First-principles data

Ni8GeSi7 (Pm, monoclinic), under uniaxial strain of +4.5% in the [100] direction, other dimensions fixed by PBE → theoretical band gap 0.00 eV
VSnSe4, sheet, -1% uniaxial strain in its plane, at right angles to a shortest lattice vector by PBEsol (remark: doubtful) → spin polarization near E_F 52.75 %, highest spin moment of any atom 0.860 Bohr magnetons
WHfN2 (P-6m2, hexagonal) by revPBE+SOC → DOS near E_F (about ±0.2 eV) 0.184 states/eV per atom, mean magnitude of the group velocity on the Fermi surface 2.542 10⁵ m/s
BiFeSr2O6 (P4/mmm, tetragonal) by HSEsol → theoretical band gap 0.00 eV
Ga3SbBi2 (P3m1, trigonal) by PBEsol (remark: doubtful) → mass density 6.775 g/cc
GeSi2C3 (C2/m) by PBEsol → DOS near E_F (about ±0.4 eV) 0.175 states/eV per atom
ScInN2 (C2/m), -2.25% biaxial strain in the (001) plane by PBEsol → theoretical smallest direct gap 1.549 eV
Sb4S4BrI3 (Pm, monoclinic), [001] axis strained uniaxially by -0.5% by PBE+D3(BJ) → longest S bond length in the first coordination shell 2.688 Å, avg. transverse strain ε_T 0.114 %
ZnHgS2 (P3m1, trigonal), -3.6% biaxial strain parallel to (0001) by GW (G0W0@PBE) → theoretical band gap 0.93 eV
cubic BP, under uniaxial strain of -3% in the [110] direction, other dimensions fixed by GW (G0W0@PBEsol) → theoretical smallest direct gap 3.829 eV; vs experiment: BP (F-43m): smallest direct gap = 4.25 eV (film, photo- and electroreflectance)
AgBaGaF6 (P312) by PET-MAD-S 1.6 (machine-learned potential) → bulk modulus 55 GPa
PbCsBr3 (I4/mcm, tetragonal) by PBEsol (remark: doubtful) → relative energy E_rel (reference: Pnma structure) 7.62 meV per atom
Fe6ZrSi6 (P6/mmm, hexagonal) by PBEsol (remark: not the ground state) → DOS near E_F (about ±0.4 eV) 0.868 states/eV per atom, spin polarization near E_F -41.37 %, highest spin moment of any atom 1.255 Bohr magnetons
CsGeI2Br (Fmmm, orthorhombic) by LDA → m_h* (harmonic average over directions) 0.367 m₀
Ge2HfSiN4O2 (P1, triclinic), [010] axis strained uniaxially by +2% by PBE → electron effective mass m* 0.44 m₀
InScO3 (P3m1), +2.4% biaxial strain in the (11-20) plane, other dimensions held by PBEsol → theoretical band gap 1.93 eV
Pt6FeMn (P4/mmm, tetragonal), [110] axis strained uniaxially by +1.5% by r2SCAN → DOS near E_F (about ±0.2 eV) 0.639 states/eV per atom, spin polarization near E_F 6.15 %, highest spin moment of any atom 4.092 Bohr magnetons, energy relative to the unstrained structure 2.632 meV per atom, longitudinal stress in uniaxial tension (+) or compression (−) 3.516 GPa
MoTiN2 (P-6, hexagonal), [11-20] axis strained uniaxially by +1% by MS2 (remark: doubtful) → DOS near E_F (about ±0.4 eV) 0.207 states/eV per atom
In2Ga3Sb5 (R3m) by PW91 (remark: doubtful) → DOS near E_F (about ±0.2 eV) 0.033 states/eV per atom
IrMn (C2/m), +0.75% biaxial strain in the (001) plane by PET-OMat-S (machine-learned potential) → mean atomic volume 13.6 Å³/atom; vs experiment: unstrained IrMn (P4/mmm): volume = 13.53 Å³/atom (diffraction)
Sn2WZrS8 (C2/m, monoclinic) by MACE-MPA-0 (machine-learned potential) → frequency of the lowest Γ-point optical mode (negative values denote imaginary frequencies) 22.74 cm⁻¹
ilmenite-type MnGeO3 by HSE06 → theoretical band gap 3.53 eV
vacancy-ordered double perovskite Cs2TeCl6 (Fm-3m), -0.8% uniaxial strain along [110] by PBE → mean atomic volume 34.5 Å³/atom; vs experiment: unstrained Cs2TeCl6 (Fm-3m): volume = 31.65 Å³/atom (diffraction)
Nb3Si (I-4, tetragonal) by PBE → DOS near E_F (about ±0.4 eV) 0.825 states/eV per atom
CoRuSi2 (P4mm), at 6 GPa by PBEsol → theoretical band gap 0.00 eV
SnGeTe2 (Cm, monoclinic), shear strain of +1.2% between the [001] and [010] directions by r2SCAN → theoretical smallest direct gap 0.358 eV
Cd2Zn2SeTe3 (R3m, rhombohedral), -3.6% biaxial strain parallel to (0001) by r²SCAN+D4 → mean atomic volume 28.5 Å³/atom
TaBaO3 (Pm-3m, cubic) by PBEsol → bulk modulus 194 GPa
18R-ZnS, initially R3m, polymorph 1 by PBE → length of lattice vector a 3.849 Å, unit-cell edge length c 56.64 Å, mass density 4.007 g/cc, average nearest-neighbor distance ⟨d_NN⟩ 2.358 Å, smallest separation between any zinc atom and another atom 2.357 Å; vs experiment: a = 3.82, c = 65.52 Å (21R, hexagonal axes); ZnS (phase not stated): density = 4 g/cm³ (pigment)
Sn5SiGe6 (P31m), -1% biaxial strain in the (0001) plane by r2SCAN → mean atomic volume 26.9 Å³/atom
TiPbO2S (Amm2, orthorhombic), external pressure of 8 GPa by optB86b-vdW → mean atomic volume 14.7 Å³/atom
GeSi4 (R3m), -1.5% biaxial strain in the (0001) plane by PBEsol → mean atomic volume 20.0 Å³/atom